First-principles data

We ran PBEsol on Mg3BPb in Pm-3m, no. 221 and found that its average DOS within approximately ±0.2 eV of the Fermi level is 0.509 states/eV per atom.
We ran PBEsol on InAg2Au in P3m1, no. 156 and found that its average DOS within approximately ±0.2 eV of the Fermi level is 0.222 states/eV per atom, its average Fermi velocity is 11.03 10⁵ m/s, its Hill shear modulus is 24.33 GPa, its Hill Young's modulus EH is 67.76 GPa, its elastic modulus C11 is 122.3 GPa and its elastic modulus C12 is 89.21 GPa.
We ran PBE+SOC on rock-salt HfC in Fm-3m (at 12 GPa) and found that its average DOS within approximately ±0.2 eV of the Fermi level is 0.127 states/eV per atom.
We ran WC on NiZr2 in I4/mcm, no. 140 (+2.4% [100] uniaxial strain) and found that its average DOS within approximately ±0.2 eV of the Fermi level is 1.034 states/eV per atom.
We ran optB88-vdW on hexagonal close-packed rhenium and found that its average DOS within approximately ±0.2 eV of the Fermi level is 0.825 states/eV per atom, its polarization-averaged intraband plasma energy is 7.612 eV, its in-plane Drude plasma frequency is 6.995 eV, its bare c-axis plasma frequency ωp,c is 8.716 eV, its orientation-averaged ρλ product is 5.855 10⁻¹⁶ Ω m² and its resistivity–mean free path product in the basal plane is 6.898 10⁻¹⁶ Ω m².
We ran PBEsol on AlB2-type hafnium diboride (under 5 GPa pressure) and found that its average DOS within approximately ±0.2 eV of the Fermi level is 0.097 states/eV per atom, its polarization-averaged intraband plasma energy is 4.778 eV, its in-plane Drude plasma frequency is 4.868 eV, its bare c-axis plasma frequency ωp,c is 4.592 eV, its orientation-averaged ρλ product is 21.48 10⁻¹⁶ Ω m² and its resistivity–mean free path product in the basal plane is 20.67 10⁻¹⁶ Ω m².
When rock-salt scandium nitride in Fm-3m, no. 225 is calculated with PBEsol, the average DOS within approximately ±0.2 eV of the Fermi level is 0.031 states/eV per atom, the Hill shear modulus is 166.3 GPa, the Hill Young's modulus EH is 396.4 GPa, the elastic modulus C11 is 429.4 GPa, the elastic modulus C12 is 106.4 GPa and the elastic modulus C44 is 169.7 GPa.
When NiTi2 in P-3m1 is calculated with RPBE, the average DOS within approximately ±0.2 eV of the Fermi level is 1.175 states/eV per atom and the average Fermi velocity is 2.889 10⁵ m/s.
We ran r2SCAN on zirconium monosulfide in P4/nmm, no. 129 and found that its average DOS within approximately ±0.2 eV of the Fermi level is 0.553 states/eV per atom, its average Fermi velocity is 5.875 10⁵ m/s, its polarization-averaged intraband plasma energy is 6.377 eV, its in-plane Drude plasma frequency is 7.446 eV, its bare c-axis plasma frequency ωp,c is 3.333 eV and its orientation-averaged ρλ product is 8.807 10⁻¹⁶ Ω m².
When NiCoTa2 in Pmmm, no. 47 (lattice parameters set to W2CoNi values) is calculated with r2SCAN, the average DOS within approximately ±0.2 eV of the Fermi level is 0.778 states/eV per atom, the average Fermi velocity is 4.588 10⁵ m/s, the polarization-averaged intraband plasma energy is 6.572 eV and the orientation-averaged ρλ product is 6.415 10⁻¹⁶ Ω m².
When TiLiO2 in I41/amd, no. 141 (lattice parameters set to LiInO2 values) is calculated with PBE, the average DOS within approximately ±0.2 eV of the Fermi level is 0.586 states/eV per atom, the DOS spin polarization near EF is 96.98 % and the maximum atom-resolved spin moment is 0.779 μ_B.
We ran PW91 on NbVCB in R3m, no. 160 (lattice parameters set to VNbCN values) and found that its average DOS within approximately ±0.2 eV of the Fermi level is 0.436 states/eV per atom and its average Fermi velocity is 3.943 10⁵ m/s.
When LaMgBN in P4/nmm is calculated with PBEsol, the average DOS within approximately ±0.2 eV of the Fermi level is 0.342 states/eV per atom, the Hill shear modulus is 56.65 GPa, the Hill Young's modulus EH is 142.7 GPa, the elastic modulus C11 is 141.9 GPa, the elastic modulus C12 is 97.32 GPa and the elastic modulus C13 is 39.75 GPa.
We ran PBEsol+SOC on Ba in Im-3m and found that its average DOS within approximately ±0.2 eV of the Fermi level is 1.240 states/eV per atom and its average Fermi velocity is 3.708 10⁵ m/s.
When α-Zr in P63/mmc (at 4.5 GPa) is calculated with PBE, the average DOS within approximately ±0.2 eV of the Fermi level is 1.006 states/eV per atom and the average Fermi velocity is 3.379 10⁵ m/s.
When Ir (Fm-3m) is measured, the product of resistivity and mean free path is 3.8 10⁻¹⁶ Ω m² (film, 295 K, by Fuchs' model, Fuchs-Sondheimer fit of resistivity against thickness). When fcc Ir in Fm-3m (-3% biaxial strain in the (001) plane) is calculated with PBE, the average DOS within approximately ±0.2 eV of the Fermi level is 0.861 states/eV per atom, the average Fermi velocity is 8.340 10⁵ m/s, the polarization-averaged intraband plasma energy is 11.15 eV, the in-plane Drude plasma frequency is 11.00 eV, the bare c-axis plasma frequency ωp,c is 11.45 eV and the orientation-averaged ρλ product is 3.555 10⁻¹⁶ Ω m².
When Cu5Ca in P6/mmm, no. 191 (lattice parameters set to YCu5 values) is calculated with LDA, the average DOS within approximately ±0.2 eV of the Fermi level is 0.427 states/eV per atom.
When lanthanum digermanide in P6/mmm, no. 191 is calculated with LDA, the average DOS within approximately ±0.2 eV of the Fermi level is 0.701 states/eV per atom and the average Fermi velocity is 5.388 10⁵ m/s.
We ran r2SCAN on Cu2LuSi2 in I4/mmm, no. 139 and found that its average DOS within approximately ±0.2 eV of the Fermi level is 0.188 states/eV per atom.
When B2 CuPd in Pm-3m, no. 221 (under 10 GPa pressure) is calculated with PBEsol (remark: doubtful), the average DOS within approximately ±0.2 eV of the Fermi level is 0.672 states/eV per atom.
When NbVCN in Pmm2, no. 25 (lattice parameters set to TaNbCN values) is calculated with WC, the average DOS within approximately ±0.2 eV of the Fermi level is 0.807 states/eV per atom and the average Fermi velocity is 2.368 10⁵ m/s.
We ran PBEsol on MoWGeSi3 in P4mm, no. 99 and found that its average DOS within approximately ±0.2 eV of the Fermi level is 0.102 states/eV per atom, its polarization-averaged intraband plasma energy is 2.540 eV, its in-plane Drude plasma frequency is 2.360 eV, its bare c-axis plasma frequency ωp,c is 2.867 eV, its orientation-averaged ρλ product is 49.30 10⁻¹⁶ Ω m² and its resistivity–mean free path product in the basal plane is 56.14 10⁻¹⁶ Ω m².
When beta-lithium aluminide in Fd-3m, no. 227 is calculated with PW91, the average DOS within approximately ±0.2 eV of the Fermi level is 0.173 states/eV per atom, the average Fermi velocity is 5.492 10⁵ m/s, the polarization-averaged intraband plasma energy is 2.923 eV and the orientation-averaged ρλ product is 33.16 10⁻¹⁶ Ω m².
When hexagonal niobium diboride (under 2 GPa pressure) is calculated with LDA, the average DOS within approximately ±0.2 eV of the Fermi level is 0.324 states/eV per atom and the average Fermi velocity is 8.551 10⁵ m/s.